First-principles data

At the MS0 level, Li<sub>5</sub>PO (space group P4/mmm) shows a formation enthalpy of -1.1 eV per atom.
According to r2SCAN, Y<sub>2</sub>O<sub>2</sub>Te (space group I4/mmm) (at p = 5 GPa) (remark: doubtful) has a lattice thermal conductivity κ<sub>L</sub> along c at 300 K of 4.932 W m⁻¹ K⁻¹.
At the r²SCAN+SOC level, ScAu<sub>4</sub>Sn (space group F-43m) shows a calculated band-gap energy of 0.0 eV.
At the HSE06 level, FrCs<sub>4</sub>HBr<sub>4</sub> (space group I4/m) (-1.5% strain applied along the [100] axis) (remark: without LO-TO splitting) shows a highest Γ-point phonon frequency of 399 cm⁻¹.
According to PBEsol, Ti<sub>3</sub>Pt<sub>3</sub>Sn<sub>2</sub>Si (space group P3m1) has a lowest zone-centre optic mode frequency (negative when imaginary) of 66.96 cm⁻¹.
At the revTPSS level, SnTaNbS<sub>4</sub>O<sub>2</sub> (space group Cm) shows a density of states N(E) averaged over approximately E<sub>F</sub> ± 0.4 eV of 0.258 states/eV per atom.
According to LDA, RuMoSi<sub>4</sub>C<sub>6</sub> (space group P3m1) has a density of states N(E) averaged over approximately E<sub>F</sub> ± 0.4 eV of 0.288 states/eV per atom.
At the PBEsol level, MnPt<sub>2</sub> (space group Immm) (remark: not the ground state) shows a lowest zone-centre optic mode frequency (negative when imaginary) of 96.77 cm⁻¹.
According to PBEsol, CoPt2Cu (space group P4/mmm) has a polycrystalline longitudinal sound velocity of 4.801 km/s, a polycrystalline transverse sound velocity of 2.499 km/s and a Debye temperature from elastic constants of 353.0 K.
According to r2SCAN, CaSnSSe (space group Pmm2) has an average volume per atom of 26 Å³/atom.
According to optB86b-vdW, GeBi<sub>2</sub>S<sub>4</sub> (space group R-3m) (remark: doubtful: it includes the strain energy of another functional's geometry) has a formation enthalpy of -0.5 eV per atom.
According to LDA, TiSnSe4 (space group P2221) has an average electron effective mass of 0.47 m0.
At the HSE06 level, ordered AlP<sub>0.5</sub>As<sub>0.5</sub> (space group Pmc2<sub>1</sub>) (at p = 6 GPa) shows a calculated minimum vertical band gap of 2.451 eV.
At the PBEsol level, NaInS<sub>2</sub> (space group P3m1) (remark: doubtful; without LO-TO splitting) shows a highest Γ-point phonon frequency of 300 cm⁻¹. Measurements on NaInS2 (rhombohedral layered, R-3m) find a highest zone-centre phonon of 293 cm⁻¹ (film, 300 K, Raman).
At the PBEsol level, Mg2NiAu4 (space group I4/mmm) shows an average volume per atom of 17 Å³/atom.
At the r2SCAN level, TiLiB (space group Cmcm) (remark: without LO-TO splitting) shows a highest Γ-point phonon frequency of 890 cm⁻¹.
According to rVV10, 4Hb-TaS<sub>2</sub> (biaxially strained by -0.75% in the (11-20) plane) (remark: without LO-TO splitting) has a highest Γ-point phonon frequency of 379 cm⁻¹. As measured, unstrained TaS2 (2H, P63/mmc) has a highest zone-centre phonon of 400 cm⁻¹ (Raman spectroscopy).
According to r2SCAN, SrZnInSi2 (space group Imm2) has an electron-phonon coupling constant λ of 0.600 and a 300 K electron mean free path of 7.612 nm.
According to HSE06, Cs<sub>4</sub>Li<sub>4</sub>PoTe<sub>3</sub> (space group I4mm) has a calculated minimum vertical band gap of 2.901 eV.
According to PBEsol, HfPd (space group Cmcm) has a formation enthalpy of -0.7 eV per atom. Experiment gives it a formation enthalpy of -134.8 kJ/mol (high-temperature mixing calorimetry at 1400 K).
At the r2SCAN level, Co<sub>2</sub>AuSn<sub>2</sub> (space group P3m1) (at p = 3 GPa) (remark: without LO-TO splitting) shows a highest Γ-point phonon frequency of 233 cm⁻¹.
According to MACE-MPA-0+D3(BJ) (machine-learned potential), sphalerite ZnSe (at p = 2 GPa) has an average volume per atom of 22 Å³/atom. Experimentally, ZnSe (F-43m) at ambient pressure has a volume of 22.76 Å³/atom (diffraction).
According to HISS, Ca<sub>2</sub>SiSe<sub>5</sub> (space group Cm) (remark: doubtful) has an average electron effective mass of 0.36 m0.
According to r2SCAN, TiTa<sub>2</sub>W<sub>3</sub> (space group Amm2) has a formation enthalpy of 0.0 eV per atom.
According to PBEsol, Si<sub>3</sub>Ge<sub>2</sub>Sn (space group P3m1) (uniaxial strain ∥ [0001]: -2.4%, transverse dimensions constant) has a calculated band-gap energy of 0.0 eV.
According to r2SCAN, Zr4CuSnC2 (space group P-6m2) has a formation enthalpy of -0.7 eV per atom.
According to HISS, Ag2HgGeS2Te2 (space group Fmm2) (remark: doubtful) has a calculated band-gap energy of 0.8 eV.
According to DD-RSH-CAM+SOC, Ga<sub>2</sub>Al<sub>2</sub>BAs<sub>5</sub> (space group R3m) has a calculated band-gap energy of 0.7 eV.
At the AM05+SOC level, Nb2BC (space group Amm2) (on the lattice of V2BC) shows a density of states N(E) averaged over approximately E<sub>F</sub> ± 0.2 eV of 0.303 states/eV per atom.
At the PET-MAD-S 1.6 (machine-learned potential) level, V<sub>5</sub>MoSi<sub>2</sub> (space group P-4m2) shows a formation enthalpy of -0.5 eV per atom.
At the AM05 level, HfWSi (space group Ima2) (remark: doubtful: it includes the strain energy of another functional's geometry) shows a formation enthalpy of -0.5 eV per atom.
At the r²SCAN-L level, Cu2ZnSiO4 (space group C2/m) shows a calculated band-gap energy of 1.4 eV.